When CaCu4As2 in P4_2/mnm, #136 is calculated with GGA-PBEsol, the V/N is 15 Å^3/atom.
When Sr2Ag2TeSBr2 in Imma, #74 is calculated with PET-OMAD-S (machine-learned potential), the V/N is 25 Å^3/atom.
When PbBiO2F in P2_1/m, #11 is calculated with HSE, the V/N is 18 Å^3/atom.
We ran MACE-MPA-0 (machine-learned potential) on SrRu2O6 in P-31m, #162 and found that its V/N is 15 Å^3/atom.
When Y3CuZn2 in P4/mmm, #123 is calculated with PET-OMAD-S (machine-learned potential), the V/N is 21 Å^3/atom.
When La2Sb in P4/nmm, #129 is calculated with r²SCAN, the V/N is 33 Å^3/atom. In the lab, La2Sb (I4/mmm) shows a volume of 32.32 Å³/atom (diffraction).
We ran HSE06+D3 on ordered In0.5Ga0.5Se0.5Te0.5 in P6_3mc, #186 and found that its V/N is 31 Å^3/atom.
We ran GGA-PBEsol on α-cristobalite GeO2 in P41212 and found that its V/N is 15 Å^3/atom. Measurements on GeO2 (P42/mnm) find a volume of 9.21 Å³/atom (diffraction).